{"compound": "HfTiSi2", "space_group": "Pmc21", "system": "(010) surface, 15.4 Å film", "method": "LDA", "DOS within ~0.2 eV of EF [states/eV per atom]": 0.631}
{"compound": "TaS2", "system": "I replacing S (I_S) in a sheet, 1 out of 24", "method": "RPBE", "DOS within ~0.4 eV of EF [states/eV per atom]": 0.529}
{"compound": "Co2GaAs", "space_group": "P21, #4", "method": "PBE", "ΔEf [eV per atom]": -0.20}
{"compound": "InGa2Se3", "space_group": "P3m1, #156", "system": "neutral In-site vacancy (V_In) (site 2 of 2), pure-element reservoirs, 36-atom supercell", "method": "rev-vdW-DF2", "remark": "doubtful: it includes the strain energy of another functional's geometry", "defect formation enthalpy ΔHf [eV]": 2.18}
{"compound": "IrTe2", "space_group": "C2/m, #12", "system": "(110) facet, film thickness 9.3 Å", "method": "optB88-vdW", "WF [eV]": 5.10, "observed": "IrTe2 (P-3m1): work function 5.3 eV (single crystal, (001) face, 298 K, photoemission secondary-electron edge)"}
{"compound": "Tl2CdSnTe4", "space_group": "I-42m, #121", "system": "(100) facet, film thickness 13.0 Å", "method": "PBE", "electron affinity χ [eV]": 4.50}
{"compound": "Pb4MoWO10", "space_group": "Cm", "method": "PBEsol", "remark": "doubtful: it includes the strain energy of another functional's geometry", "ΔEf [eV per atom]": -1.68}
{"compound": "PtSTe", "space_group": "P3m1, #156", "system": "(11-20) facet, film thickness 3.8 Å", "method": "PBEsol", "ionization potential (IP) [eV]": 4.58}
{"compound": "AlAs", "system": "(110) facet, film thickness 4.1 Å", "method": "PBE", "ionization potential (IP) [eV]": 5.62, "observed": "AlAs (F-43m): ionisation energy 6 eV"}
{"compound": "BaCdPF", "space_group": "P4/nmm, #129", "system": "(100) facet, film thickness 4.3 Å", "method": "PBEsol", "ionization potential (IP) [eV]": 3.76}
{"compound": "Hf2PtNiGe2", "space_group": "P-4m2, #115", "system": "neutral Ni-site vacancy (V_Ni), pure-element reservoirs, 24-atom supercell", "method": "PET-OMat-S (machine-learned potential)", "defect formation enthalpy ΔHf [eV]": 1.87}
{"compound": "hexagonal close-packed Zn", "system": "(10-10) facet, film thickness 9.1 Å", "method": "PBE", "mean NN distance [Å]": 2.626, "film thickness measured between the outermost atomic centers [Å]": 7.213, "shortest nearest-neighbor distance [Å]": 2.626}
{"compound": "SnGeSe4", "space_group": "P2/m, #10", "system": "ultrathin sheet, 4-layer", "method": "LDA", "remark": "doubtful", "WF [eV]": 6.00}
{"compound": "Ag2Ga2Se3S", "space_group": "C2", "method": "PBEsol", "mass density [g/cm^3]": 5.561, "mean NN distance [Å]": 2.389, "cell parameter a [Å]": 12.32, "unit-cell edge length b [Å]": 5.906, "lattice parameter c [Å]": 5.792, "conventional-cell β [°]": 117.9}
{"compound": "rock-salt ScAs", "space_group": "Fm-3m", "method": "LDA", "DOS within ~0.4 eV of EF [states/eV per atom]": 0.156}
{"compound": "HfSnSe4", "space_group": "C2/m, #12", "system": "ultrathin sheet, 1-layer", "method": "PBE+D3(BJ)", "ΔEf [eV per atom]": -0.70}